Computed values

Task: estimate the PBE result for Li2PbAl (#123).
Answer: volume 19.1 Å³/atom

Task: estimate the TPSS result for copper (#225).
Answer: bulk modulus 161 GPa
In experiments on it, the bulk modulus is 140 GPa (cold-drawn).

Task: estimate the r2SCAN result for rock-salt lead(II) selenide (#225).
Answer: shear modulus (Hill average) 30.46 GPa, Young's modulus (Hill average) 76.86 GPa, elastic constant C11 133.8 GPa, elastic constant C12 13.68 GPa and elastic constant C44 18.64 GPa
In experiments on PbSe (Fm-3m), the shear modulus is 26.2 GPa (isotropic average of measured elastic constants), the Young's modulus is 64.8 GPa, the C11 is 123.7 GPa (300 K), the C12 is 19.3 GPa (300 K) and the C44 is 16.42 GPa (rock salt, 195.8 K).

Task: estimate the PBE result for Hf2ZrGeO8 (#8).
Answer: volume 11.3 Å³/atom

Q: What does PET-OMat-S (machine-learned potential) give for Cu2Co2PAs (#99)?
A: The elastic constant C44 is 13.30 GPa, the Poisson's ratio (Hill average) is 0.423, the longitudinal speed of sound in a polycrystal is 4.901 km/s, the transverse speed of sound in a polycrystal is 1.790 km/s and the elastic Debye temperature is 262.3 K.

Task: estimate the PBEsol result for sphalerite (zinc(II) sulfide).
Answer: bulk modulus 79 GPa
Experimentally, it has a bulk modulus of 76.6 GPa (β).

Task: estimate the LDA result for an isolated sheet of ZrSSe.
Answer: theoretical smallest direct gap 1.134 eV

Task: estimate the GW (G0W0@PBE) result for PbMgSeTe (P3m1).
Answer: theoretical smallest direct gap 2.486 eV

Task: estimate the LDA result for AgCuPdSn (#216) (in the AgCuNiSn lattice).
Answer: density of states within about 0.2 eV of the Fermi level 0.297 states/eV per atom and mean Fermi velocity 11.02 10⁵ m/s

Task: estimate the r2SCAN result for CsI (Fm-3m) (-1.5% biaxial strain in the (001) plane).
Answer: lowest optical phonon at the zone centre (negative if imaginary) 59.52 cm⁻¹

Task: estimate the MACE-MPA-0 (machine-learned potential) result for Li2LaAl (#225).
Answer: lowest optical phonon at the zone centre (negative if imaginary) 156.6 cm⁻¹

Q: What does SevenNet-l3i5 (machine-learned potential) give for Cu2InAlO4 (#162)?
A: The volume is 12.1 Å³/atom.

Q: What does PBE0@PBE give for CdZn3S3Se (#156) (ε_biax = +4.5% in the (0001) plane, all other strains zero)?
A: The theoretical smallest direct gap is 2.969 eV.

Q: What does PBEsol give for an isolated sheet of Mo3WS8?
A: The ionization energy is 5.79 eV.

Task: estimate the optB88-vdW result for TaMo3S5Te3 (#6) (ε_biax = -3.6% in the (001) plane, all other strains zero).
Answer: density of states within about 0.4 eV of the Fermi level 0.274 states/eV per atom

Q: What does PET-OMat-S (machine-learned potential) give for L21 FeCo2In (remark: without LO-TO splitting)?
A: The highest zone-center phonon frequency is 231 cm-1.